Simulation summary

Formula; Symmetry; Theory; Atomic volume [Å^3/atom]; measured
ordered AlAs0.5Sb0.5; No. 160; DFT-PBEsol; 26; -
Au3CdSn; No. 156; DFT-PBEsol; 21; -
SrSnO3; No. 74; rigid-ion Morse (force field); 13; SrSnO3 (Pnma): volume = 13.07 Å³/atom (diffraction)
sulvanite Cu3TaS4; -; PET-OMat-S (machine-learned potential); 21; -
In6PSb5; No. 164; PET-OMAD-S (machine-learned potential); 26; -
cubic SrNbO3; -; DFT-PBEsol; 13; SrNbO3 (Pnma): volume = 13.07 Å³/atom (diffraction)
Pt2Pd3; No. 71; EAM (force field); 15; -
ordered Sn0.25Ge0.75; No. 31; DFT-PBE; 27; -
MgCdZn2SeTe3; No. 6; PET-OMAD-S+D3(BJ) (machine-learned potential); 28; -
Fe6AsP2; P-6; PET-OMat-S (machine-learned potential); 11; -
ordered ZnSe0.5S0.5; No. 115; DFT-PBE; 22; -
ZrN; P63/mmc; DFT-PBEsol; 12; ZrN (Fm-3m): volume = 11.99 Å³/atom (diffraction)
VSn3O8; No. 71; CHGNet 0.3.0 (machine-learned potential); 12; -
CdPb; No. 187; DFT-PBEsol; 26; -
NiCuAl; No. 44; DFT-PBE; 12; -
Sr3ZrHfSnO9; No. 38; PW91; 14; -
FeCoPt; No. 44; MACE-MPA-0 (machine-learned potential); 13; -
ordered Sc0.25Al0.75N; No. 8; PET-OMat-S (machine-learned potential); 12; -
Sr2TiSnO6; No. 123; DFT-PBE; 13; -
CuInTe2; No. 122; DFT-PBEsol; 29; volume = 29.33 Å³/atom (diffraction)
ZnSiN2; R3m; DFT (LDA); 10; -
BiSbSeTe2; No. 8; PBE+D3(BJ); 31; -
NaLiNb2O6; No. 146; DFT-PBEsol; 12; -
ScAlO3; No. 155; DFT-PBEsol; 10; ScAlO3 (Pnma): volume = 9.30 Å³/atom (283 K, diffraction)
trigonal IrTe2; -; optB88-vdW; 26; IrTe2 (C2): volume = 23.77 Å³/atom (100 K, diffraction)
AuCl; I41/amd; DFT-PBEsol; 25; -
NiAs-type MgTe; -; DFT (LDA); 26; MgTe (P63mc): volume = 33.00 Å³/atom (diffraction)
Sc2AlN3; I4/mmm; DFT-PBEsol; 10; -
CaSO4; No. 216; MACE-MPA-0 (machine-learned potential); 26; CaSO4 (Cmcm): volume = 12.72 Å³/atom (diffraction)
ThRhGa; No. 189; PET-OMat-S (machine-learned potential); 21; -
ordered GeS1.5Se0.5; No. 166; DFT-PBE; 21; -
ordered TaAs0.5P0.5; No. 187; DFT-PBE; 17; -